Calculated properties

Formula  Space group  System  Theory  Remark  Highest optical phonon frequency at Γ [cm-1]  experiment
Ni₂CuSn  Pmm2  -  MACE-MPA-0 (machine-learned potential)  without LO-TO splitting  220  -
MnFePdNi  Pmmm  -  PET-OMat-S (machine-learned potential)  without LO-TO splitting  263  -
InGaAlN₃  P3m1  -  PET-OMat-S (machine-learned potential)  without LO-TO splitting  740  -
TaW  Cmmm  -  DFT (PBEsol)  without LO-TO splitting  199  -
MnCrP₈  C2  -  PET-OMat-S (machine-learned potential)  without LO-TO splitting  513  -
GeS  -  two-dimensional crystal  PET-OMAD-S (machine-learned potential)  without LO-TO splitting  332  -
WAg  Pm-3m  -  EAM (force field)  without LO-TO splitting  193  -
Cs₂ClBr  Fm3̄m  -  DFT (PBEsol)  without LO-TO splitting  95  -
rock-salt PbTe  Fm-3m  -  DFT-LDA  without LO-TO splitting  47  highest zone-centre phonon = 31.69 cm⁻¹ (300 K, zone-centre TO phonon)
AlMoCo₄  F4̄3m  -  PET-OMat-S (machine-learned potential)  without LO-TO splitting  414  -
CaF2-type PtAl₂  -  +2% biaxial strain in the (001) plane  DFT (PBE)  without LO-TO splitting  303  -
CoSn₂  I4/mcm  +3% biaxial strain in the (001) plane, other dimensions held  DFT (PBEsol)  without LO-TO splitting  205  -
HfSiC₂  P6₃mc  +1.5% biaxial strain in the (0001) plane  DFT (PBE)  without LO-TO splitting  792  -
hcp Ni  P63/mmc  -  revPBE  without LO-TO splitting  273  -
FeCo₄Ni  P3m1  -  EAM (force field)  without LO-TO splitting  312  -
rock-salt LiCl  Fm3̄m  -  DFT-LDA  without LO-TO splitting  229  LiCl (Fm-3m): highest zone-centre phonon = 201 cm⁻¹ (film, far-infrared transmission)
wurtzite BeO  -  +2.4% biaxial strain in the (10-10) plane, other dimensions held  Tersoff (force field)  without LO-TO splitting  1149  unstrained BeO (bromellite, P63mc): highest zone-centre phonon = 1097 cm⁻¹ (Raman)
V2C  Fd-3m  -  r2SCAN meta-GGA  without LO-TO splitting  742  -
Mg4Se3S  P-43m  -  PET-OMat-S (machine-learned potential)  without LO-TO splitting  311  -
alpha-Tl  -  +1% biaxial strain in the (0001) plane  DFT (PBE)  doubtful: the k-mesh, or the interpolation on it, may be too coarse; without LO-TO splitting  80  -
GeSi₅  Imm2  at 6 GPa  Tersoff (force field)  without LO-TO splitting  573  -
HfZrTi2O8  Cm  -2% uniaxial strain along [010]  r2SCAN meta-GGA  without LO-TO splitting  864  -
MoSe₂  -  two-dimensional crystal  PET-OMAD-S (machine-learned potential)  without LO-TO splitting  357  -
GeS₂  Ibam  on the lattice of SiS2  PET-OMAD-S+D3(BJ) (machine-learned potential)  without LO-TO splitting  460  -
ZnCdTe₂  P4̄m2  -  DFT-LDA  without LO-TO splitting  179  -
MnLi  Pm3̄m  on the lattice of MnV  DFT (PBEsol)  without LO-TO splitting  486  -
SiGe  Amm2  +2.4% biaxial strain in the (100) plane  DFT (PBE)  without LO-TO splitting  426  Si0.5Ge0.5 (diamond-type random alloy, Fd-3m): highest zone-centre phonon = 490 cm⁻¹ (film, 300 K, Raman scattering)
TiFePt₃Ni₃  P4̄m2  -  MACE-MPA-0 (machine-learned potential)  without LO-TO splitting  237  -
Ba₃GeS₄  Pm3̄m  -  RPBE  without LO-TO splitting  192  -
Mg₂CdZnO₄  P4/mmm  -3% biaxial strain in the (001) plane  DFT-LDA  without LO-TO splitting  669  -
Sr₂Zn₃As₂O₂  I4/mmm  -  SevenNet-0 (machine-learned potential)  without LO-TO splitting  431  -
WCo₂  Fd3̄m  -  SevenNet-0 (machine-learned potential)  without LO-TO splitting  402  -